Calculated properties

Measurements on SmBiW2O9 (Pnma) find a volume of 14.09 Å³/atom (293 K, diffraction). vdW-DF3-opt2 predicts that SmBiW2O9 (Pnma) has an average volume per atom of 14.2 Å³ per atom. DFT-r2SCAN predicts that yttrium tritelluride (Cmcm, no. 63) has an average volume per atom of 30.9 Å³ per atom. In the lab, Nd2Te3 (Pnma) shows a volume of 31.72 Å³/atom (153 K, diffraction). revTPSS gives dineodymium tritelluride (Pnma, no. 62) an average volume per atom of 32.1 Å³ per atom. In the lab, Zn2SiO4 (R-3) shows a volume of 12.52 Å³/atom (diffraction). rev-vdW-DF2 predicts that zinc orthosilicate (R-3, no. 148) has an average volume per atom of 12.7 Å³ per atom. When Cs2W3O9(TeO3) (P63) is measured, the volume is 16.03 Å³/atom (296 K, diffraction). revTPSS predicts that Cs<sub>2</sub>W<sub>3</sub>O<sub>9</sub>(TeO<sub>3</sub>) (P6<sub>3</sub>, no. 173) has an average volume per atom of 16.4 Å³ per atom. In the lab, Ni2P (P-62m) shows a volume of 11.17 Å³/atom (diffraction). DFT (LDA) predicts that Ni2P (P-62m) has an average volume per atom of 10.5 Å³ per atom. When Mg2Pb (Fm-3m) is measured, the volume is 26.38 Å³/atom (293 K, diffraction). DFT-r2SCAN gives dimagnesium plumbide (Fm-3m, no. 225) an average volume per atom of 26.4 Å³ per atom. In experiments on CsMnBr3 (P63/mmc), the volume is 32.76 Å³/atom (diffraction). rVV10 gives caesium manganese bromide (P6<sub>3</sub>/mmc, no. 194) an average volume per atom of 31.9 Å³ per atom. Experimentally, MgFe2O4 (P4122) has a volume of 9.98 Å³/atom (diffraction). RPBE predicts that inverse spinel magnesium ferrite (Imma, no. 74) has an average volume per atom of 10.9 Å³ per atom. In experiments on BaS (Fm-3m), the volume is 32.58 Å³/atom (diffraction). RPBE predicts that rock-salt barium monosulfide has an average volume per atom of 34.5 Å³ per atom. LAK predicts that spinel mercury thiochromite has an average volume per atom of 20.4 Å³ per atom. DFT-PBE gives chalcopyrite cadmium tin diarsenide (I-42d, no. 122) an average volume per atom of 29.4 Å³ per atom. As measured, BaTm2ZnO5 (Pnma) has a volume of 13.57 Å³/atom (diffraction). revPBE gives BaTm<sub>2</sub>ZnO<sub>5</sub> (Pnma, no. 62) an average volume per atom of 14.0 Å³ per atom. Experimentally, PrPt2 (Fd-3m) has a volume of 19.09 Å³/atom (diffraction). MACE-MPA-0 (a learned potential that was trained on PBE), at its own relaxed structure and not DFT's predicts that PrPt<sub>2</sub> (Fd-3m, no. 227) has an average volume per atom of 20.1 Å³ per atom. When ZrCo (Pm-3m) is measured, the volume is 16.09 Å³/atom (diffraction). HSEsol predicts that B2 zirconium cobalt has an average volume per atom of 16.5 Å³ per atom. Experimentally, KSb (P21/c) has a volume of 37.95 Å³/atom (diffraction). vdW-DF2 gives KSb (P2<sub>1</sub>/c, no. 14) an average volume per atom of 41.0 Å³ per atom. As measured, Ce3Al (P63/mmc) has a volume of 29.27 Å³/atom (diffraction). DFT-r2SCAN gives hexagonal Ce<sub>3</sub>Al an average volume per atom of 26.5 Å³ per atom. Experimentally, KO2 (I4/mmm) has a volume of 18.16 Å³/atom (diffraction). LAK gives tetragonal KO2 (I4/mmm) an average volume per atom of 16.3 Å³ per atom. As measured, Hf2Cu (I4/mmm) has a volume of 18.64 Å³/atom (diffraction). vdW-DF-cx predicts that C11b Hf<sub>2</sub>Cu has an average volume per atom of 18.1 Å³ per atom. In experiments on MnAs (Pnma), the volume is 16.73 Å³/atom (diffraction). r2SCAN+D4 gives α-manganese monoarsenide an average volume per atom of 17.1 Å³ per atom. Measurements on NbAu2 (P6/mmm) find a volume of 16.69 Å³/atom (diffraction). revPBE+D3 predicts that NbAu<sub>2</sub> (P6/mmm, no. 191) has an average volume per atom of 16.6 Å³ per atom. When KClO3 (P21/m) is measured, the volume is 17.05 Å³/atom (diffraction). revTPSS gives monoclinic potassium chlorate(V) an average volume per atom of 18.7 Å³ per atom. As measured, RbH2PO4 (Fdd2) has a volume of 13.04 Å³/atom (diffraction). HSE06+D3 predicts that rubidium dihydrogen orthophosphate (I-42d, no. 122) has an average volume per atom of 12.6 Å³ per atom. DFT-r2SCAN gives Zr<sub>5</sub>Sn<sub>3</sub> (P6<sub>3</sub>/mcm, no. 193) an average volume per atom of 22.8 Å³ per atom. In the lab, InBr (Cmcm) shows a volume of 32.67 Å³/atom (diffraction). r2SCAN+rVV10 gives indium monobromide (Cmcm, no. 63) an average volume per atom of 31.1 Å³ per atom. Measurements on Be3Mn4Si3O12S (P-43n) find a volume of 12.14 Å³/atom (diffraction). revPBE gives helvine (Be<sub>3</sub>Mn<sub>4</sub>Si<sub>3</sub>O<sub>12</sub>S) an average volume per atom of 12.8 Å³ per atom. RPBE predicts that tetraboron carbide (Cm, no. 8) has an average volume per atom of 7.4 Å³ per atom. Measurements on Co (P63/mmc) find a volume of 11.08 Å³/atom (diffraction). r2SCAN+D4 predicts that hcp Co (P63/mmc) has an average volume per atom of 10.5 Å³ per atom. As measured, GdAs (Fm-3m) has a volume of 25.08 Å³/atom (diffraction). DFT-PBE predicts that gadolinium monoarsenide (Fm-3m, no. 225) has an average volume per atom of 25.6 Å³ per atom. Experimentally, CaCl2 (Pnnm) has a volume of 28.09 Å³/atom (diffraction). vdW-DF3-opt2 gives orthorhombic calcium dichloride (Pnnm, no. 58) an average volume per atom of 27.2 Å³ per atom. AFQMC gives rock-salt calcium monoselenide (structure from r2SCAN with the rVV10 vdW correction) (remark: in a supercell of 8 atoms, carried to the infinite crystal by the RPA) an average volume per atom of 26.0 Å³ per atom. In the lab, SrTiO3 (Pm-3m) shows a volume of 11.91 Å³/atom (diffraction). HSEsol predicts that cubic strontium titanium trioxide (Pm-3m, no. 221) has an average volume per atom of 11.5 Å³ per atom.